First-principles data

* PrMo2Si2C in P4/mmm, -2.25% biaxial strain in the (001) plane: r²SCAN electronic DOS in a window of about ±0.2 eV centered on the Fermi energy 0.475 states/eV per atom, strain energy 23.85 meV/atom, mean in-plane stress σ_∥ (positive = tensile) -10.84 GPa
* tetragonal HgBa2Se2F2 in No. 115: WC Debye temperature from elastic constants 218.8 K
* orthorhombic Ge4SPoTe2 in No. 42, under biaxial strain of +1.6% in the (001) plane: HSE lattice parameter a 8.315 Å, b 12.01 Å, unit-cell parameter c 8.795 Å, theoretical density 5.949 g/cm^3, mean nearest-neighbour (NN) spacing 2.665 Å, smallest first-neighbour distance of polonium 2.996 Å
* monoclinic C18H8N4O2 in No. 12: rVV10 V/N 9.6 Å^3/atom; vs measured: volume = 10.04 Å³/atom (296 K, diffraction)
* ScWMo4 in C2/m: PET-OMat-S (machine-learned potential) enthalpy of formation 0.02 eV per atom
* trigonal Ga2CuNi3Hf2 in No. 156, +1.5% [0001] uniaxial strain: TASK electronic DOS in a window of about ±0.2 eV centered on the Fermi energy 0.330 states/eV per atom
* rhombohedral HgMg4S5 in No. 166: r²SCAN V/N 18.3 Å^3/atom
* 1T-niobium disulfide, under 0.5 GPa: GFN1-xTB (tight binding) electronic DOS in a window of about ±0.2 eV centered on the Fermi energy 1.096 states/eV per atom, average electron speed at the Fermi level 2.114 10⁵ m/s
* tetragonal Mo8Ni in No. 139: HSE V/N 14.9 Å^3/atom
* tetragonal AlPd3 in No. 139: GGA-PBEsol lowest zone-center optical phonon frequency (negative if imaginary) 134.1 cm^-1, R at 589 nm 61.20 %, RI at 589 nm 2.908, imaginary refractive index (589 nm) 3.835, imaginary refractive index (193 nm) 1.470
* triclinic C18H10Cl2O2Te2 in No. 2: r2SCAN+D3(BJ) effective mass of electrons 3.01 m₀
* orthorhombic Hg4CdS2Se3 in No. 44: r2SCAN0 V/N 27.4 Å^3/atom
* orthorhombic KAsSe3 in No. 71: r²SCAN computed band gap 0.51 eV
* cubic Pt2Lu2O7 in No. 227: r²SCAN V/N 11.7 Å^3/atom
* Hf2SnGeO8 in I-4m2, +0.75% shear strain between [110] and [001]: r²SCAN mean nearest-neighbour (NN) spacing 1.883 Å, smallest first-neighbour distance of germanium 1.758 Å, distance from Ge to its farthest first-shell neighbor 1.761 Å
* BaAu2VSe4 in I222, spins alternating (001) planes: HSE magnetic moment 0.00 Bohr magnetons per atom